DFT results

With r2SCAN, we obtain for Hf2WMn3 (No. 166) a net spin moment of 0.6 Bohr magnetons per atom.
With r2SCAN, we obtain for CrFe2Pt (I4/mmm) an on-site magnetic moment m_Cr of -3.12 Bohr magnetons, an on-site magnetic moment m_Fe of 2.97 Bohr magnetons and an on-site magnetic moment m_Pt of 0.16 Bohr magnetons.
Calculations on KCdRuCl6 (No. 149) with r²SCAN+rVV10 yield a mean net atomic charge of K from Bader analysis of 0.87 e, a mean net atomic charge of Cd from Bader analysis of 1.21 e, a mean net atomic charge of Ru from Bader analysis of 1.24 e and a mean net atomic charge of Cl from Bader analysis of -0.55 e.
Calculations on Ba4Sn5Ge2 (No. 10) with r2SCAN yield an interband imaginary permittivity ε″ at 3 eV of 11 and an interband imaginary permittivity ε″ at 5 eV of 6.8.
Calculations on MgMnAu4Al2 (R-3m) with r2SCAN yield an average QTAIM atomic volume of Mg of 5.3 Å³, an average QTAIM atomic volume of Mn of 10.9 Å³, an average QTAIM atomic volume of Au of 24.6 Å³ and an average QTAIM atomic volume of Al of 8.1 Å³.
With HSE06, we obtain for Sc4SiS3 (No. 139) a theoretical energy gap of 0.0 eV.
Calculations on La5AgTi2O7S5 (No. 62) with r2SCAN yield an atomic volume of 18 A^3/atom. Experiment gives it a volume of 17.91 Å³/atom (diffraction).
Calculations on Zn2FeNpO6 (P-1) with r²SCAN+U yield an absolute value of the spin moment μ_S at the Fe site (SOC included) of 3.40 Bohr magnetons, an absolute value of the spin moment μ_S at the Np site (SOC included) of 1.06 Bohr magnetons and a net spin moment with SOC of 4.94 μB per formula unit.
With r2SCAN, we obtain for NiGeAs4 (No. 14) a theoretical energy gap of 0.0 eV.
Calculations on SrIrAl4 (No. 63) with r2SCAN yield a N(E_F) with SOC of 0.39 per eV per atom.
With r²SCAN + spin-orbit coupling, we obtain for C13H9FO3 (P-1) a SOC-induced valence-band spin splitting of 0.00 meV, a valence-band spin-splitting coefficient α of 0.00 eV Å, a conduction-band spin splitting Δ_c of 0.00 meV and a spin-splitting parameter α of the conduction band of 0.00 eV Å.
Calculations on Ti2CoRh (No. 123) with r2SCAN yield an interband imaginary permittivity ε″ at 0.5 eV of 48, an interband imaginary permittivity ε″ at 0.75 eV of 39, an interband imaginary permittivity ε″ at 1 eV of 29, an interband imaginary permittivity ε″ at 1.25 eV of 22, an interband imaginary permittivity ε″ at 1.5 eV of 16 and an interband imaginary permittivity ε″ at 2 eV of 18.
Calculations on Sc5HfN4 (C2/m) with r2SCAN yield an elastic stiffness C11 of 322 GPa, an elastic stiffness C12 of 79.6 GPa, an elastic stiffness C13 of 71.7 GPa, an elastic stiffness C22 of 339 GPa, an elastic stiffness C23 of 61.9 GPa and an elastic stiffness C33 of 286 GPa.
With r2SCAN, we obtain for IrCuZn4 (No. 63) a hyperbolic spectral bandwidth Δ(ħω) of 0.00 eV and an avg. Im ε_inter for λ from 800 to 2500 nm of 31.
With r2SCAN, we obtain for Ac2BiIrO8 (No. 2) a separation of the two highest valence bands in the VBM spin channel of 0.11 eV.
Calculations on Zr3Mn (No. 63) with r2SCAN yield a Zr 4d PDOS per atom integrated over occupied states of 3.1, an E_F-referenced center of mass of the occupied Zr 4d partial DOS of -1.51 eV, a Mn 3d PDOS per atom integrated over occupied states of 5.6 and an E_F-referenced center of mass of the occupied Mn 3d partial DOS of -2.88 eV.
Calculations on Ba3NiO5 (No. 140) with r²SCAN+U yield a net spin moment of 0.4 Bohr magnetons per atom.
Calculations on C12H8CuN2O4 (No. 9) with r²SCAN+rVV10 yield a density of states effective mass for electrons of 14 m₀, an effective density of states at the conduction band edge at 300 K of 1.3e+21 per cm³, an energy separation to the next conduction band of the same spin of 0.62 eV, a hole density-of-states effective mass of 13 m₀, a 300 K effective density of valence-band states N_V of 1.2e+21 per cm³ and a separation of the two highest valence bands in the VBM spin channel of 0.24 eV.
With r²SCAN+rVV10, we obtain for C29H32N4O4 (No. 82) an energy spacing of the two uppermost valence bands of 0.00 eV.
Calculations on Pt2Cu5Ga (Pbam) with r2SCAN yield a N(E_F) with SOC of 0.22 per eV per atom.
Calculations on K3LiCd2F9 (No. 164) with r2SCAN yield an electric field gradient V_zz at Li of -0.01 ×10²¹ V/m², an electric field gradient V_zz at Cd of 0.32 ×10²¹ V/m² and an electric field gradient asymmetry η at the cadmium nucleus of 0.00.
With r2SCAN, we obtain for ScAg2Al (No. 194) an avg. Im ε_inter for λ from 800 to 2500 nm of 28.
Calculations on CaMg5Pd2 (No. 71) with r2SCAN yield a lightness in the CIE L*a*b* color space of 91, an a* of 0.00, a yellowness (b*) of 7 and a C* of 7.
With r²SCAN+rVV10, we obtain for MnTeSe4 (No. 12) an atomic volume of 24 A^3/atom.